Simulation summary

Formula & Space group & Case & Theory & Remark & Result & experimental value \\
\hline
Dy$_{2}$Ti$_{2}$O$_{7}$ & Fd$\bar{3}$m & - & DFT-r2SCAN & 4f levels left out & calculated E$_{g}$ 3.27 eV & - \\
Pb$_{2}$SbI & R$\bar{3}$m & - & r2SCAN+rVV10 & - & formation energy per atom -0.33 eV atom⁻¹ & - \\
Cu$_{2}$InCrS$_{4}$ & Cm & - & DFT-HSE06 & - & E$_{g}$ (HSE06) 1.55 eV & - \\
LiPd & R$\bar{3}$m & wavelength: 633, thickness: 10 & r2SCAN, from the optical spectrum & - & plasma frequency of the Drude term 6.28 eV & - \\
SbSiTe3 & R-3 & - & r2SCAN+rVV10 & - & calculated direct gap E$_{g}$^dir 0.72 eV & band gap = 0.6 eV (powder, optical absorption edge) \\
Mg$_{2}$Pt$_{3}$ZnSn$_{3}$ & I$\bar{4}$m2 & - & r2SCAN+rVV10 & - & formation energy per atom -0.64 eV atom⁻¹ & - \\
Sr$_{5}$Ag$_{2}$O$_{8}$ & I4/mmm & - & DFT-HSE06 & - & calculated direct gap E$_{g}$^dir 2.34 eV & - \\
alpha-CuAlCl$_{4}$ & - & - & r2SCAN+D4 & - & total magnetic moment per atom 0.00 Bohr magnetons per atom & - \\